First-principles data

TiSi, (010)-oriented slab, about 7 Å thick, with copper in place of the outermost silicon / AM05 / net spin moment 0.00 Bohr magnetons per atom
CoPd$_{2}$Ni (space group R3m) / PBEsol / net spin moment 0.81 Bohr magnetons per atom
Co$_{3}$Cu$_{2}$ (space group C2/m) / PBEsol / net spin moment 0.95 Bohr magnetons per atom
FeAlF$_{5}$ (space group Immm) / r²SCAN / net spin moment 0.57 Bohr magnetons per atom
NdPt3 (space group Pm-3m) / LDA / net spin moment 0.66 Bohr magnetons per atom
NiFe (space group C2/m) / PBE / net spin moment 1.64 Bohr magnetons per atom; vs experiment: NiFe (alloy, Fm-3m): saturation moment per atom = 1.64 μB (magnetic induction)
(11$\bar{2}$0) CoNiCu surface (space group P3m1), 3.7-Å-thick slab / PBEsol / net spin moment 0.86 Bohr magnetons per atom
(11$\bar{2}$0) CoPdNi surface (space group P3m1), 3.9-Å-thick slab / r²SCAN / net spin moment 1.10 Bohr magnetons per atom
YNi$_{5}$ (space group P6/mmm) / r²SCAN / net spin moment 0.30 Bohr magnetons per atom
(110) Fe$_{5}$Co$_{4}$Ni surface (space group P4/mmm), 4.0-Å-thick slab / WC (remark: doubtful) / net spin moment 2.14 Bohr magnetons per atom
CsCl-type CoFe / PBE / net spin moment 2.27 Bohr magnetons per atom; vs experiment: saturation moment per atom = 2.35 μB (CsCl type (B2), atomically ordered)
(0001) hcp Ni surface, 10.2-Å-thick slab / LDA / net spin moment 0.58 Bohr magnetons per atom
VSe$_{2}$ (space group P$\bar{3}$m1), 2D form, 2 monolayers / PBE+D3(BJ) (remark: not the ground state; doubtful) / net spin moment 0.14 Bohr magnetons per atom
Ca$_{3}$MnO$_{4}$ (space group C2/m) / PBEsol / net spin moment 0.62 Bohr magnetons per atom
MnP (space group Pnma) / LDA / net spin moment 0.66 Bohr magnetons per atom; vs experiment: saturation moment per atom = 0.65 μB (MnP type, saturation magnetisation)
Na$_{2}$ReIBr$_{5}$, 2D form / PBE / net spin moment 0.33 Bohr magnetons per atom